Computed values

| compound | symmetry | case | functional | remark | calculated lowest direct band-gap energy E_dir [eV] | expt. |
|---|---|---|---|---|---|---|
| ordered In0.5Al0.5As | #156 | uniaxial strain ∥ [0001]: +3.6%, transverse dimensions constant | PBEsol | doubtful: the gap is so narrow that the bands may be crossed or inverted | 0.071 | - |
| sphalerite ZnSe | - | biaxially strained by +3.6% in the (001) plane | PBEsol0 | - | 2.385 | unstrained ZnSe (F-43m): band gap 2.8 eV (0 K) |
| Ge2SnTiO6 | P4/mmm | - | revPBE | - | 1.875 | - |
| ordered MoS1.5Se0.5 | #156 | uniaxial strain ∥ [1-100]: +1%, transverse dimensions constant | PBE+D3(BJ) | - | 1.270 | - |
| TiSiO4 | #187 | ε_[1-100] = +3%, uniaxial | HSEsol | - | 5.720 | - |
| CsAsF6 | #148 | - | PBE | doubtful | 4.863 | - |
| Cd3S2Se | P3m1 | +2% uniaxial strain along [0001], other dimensions held | PBE | - | 0.574 | - |
| LiCaAlF6 (LiCAF) | - | (0001) plane strained biaxially by +1.5%, remaining dimensions unchanged | GLLB-SC | - | 13.65 | unstrained LiCaAlF6 (P-31c): band gap 12.65 eV (single crystal, synchrotron VUV reflection and luminescence excitation spectra) |
| ordered CdS0.5Te0.5 | #156 | uniaxial strain ∥ [11-20]: +1%, transverse dimensions constant | PBE+D3 | doubtful: the gap is so narrow that the bands may be crossed or inverted | 0.024 | - |
| ordered In0.75Ga0.25Se | #156 | ε_[1-100] = -2.4%, uniaxial | LDA | - | 0.288 | - |
| Al2GaN3 | Pm | - | PBE | - | 3.166 | Al2GaN3 (alloy, P63mc): band gap 4.87 eV (film, optical transmittance and reflectance) |
| ordered Hf0.5Zr0.5O2 | #12 | - | HSE06@PBE | - | 5.511 | - |
| ordered Ga0.5Al0.5As | #160 | - | r²SCAN+D4 | - | 1.467 | - |
| BSb | - | two-dimensional (2D) nanosheet, in-plane strain: +1%, biaxial | HSE06@PBE | - | 0.599 | - |
| ordered Ge1.5Si1.5N4 | #146 | (0001) plane strained biaxially by +1.6%, remaining dimensions unchanged | LDA | - | 2.868 | - |
| Sr2ZrTiO6 | Fm-3m | - | revTPSS | - | 2.627 | - |
| AlBN2 | #187 | - | GW (G0W0 from PBE) | - | 3.961 | - |
| strontiofluorite (SrF2) | - | - | PBE0@PBE | - | 9.685 | - |
| Y3Sc4N7 | C2/m | C2/m order with 48% unlike pairs | revPBE | doubtful: the gap is so narrow that the bands may be crossed or inverted | 0.750 | - |
| Ca3WO6 | #148 | biaxially strained by +1% in the (0001) plane | HSE06@PBE | - | 5.176 | - |
| Mg2SSe | P3m1 | - | GW (G0W0 from PBE) | - | 4.332 | - |
| InGa2N3 | #156 | ε_[1-100] = +1.2%, uniaxial | HSE06@PBE | - | 1.484 | - |
| SnGeSi2O8 | Immm | +2% uniaxial strain along [100] | PW91 | - | 2.457 | - |
| ordered Mg0.5Zn0.5O | #156 | - | PBE0@PBE | - | 4.461 | Mg0.5Zn0.5O (alloy, P63mc): band gap 4.5 eV (film) |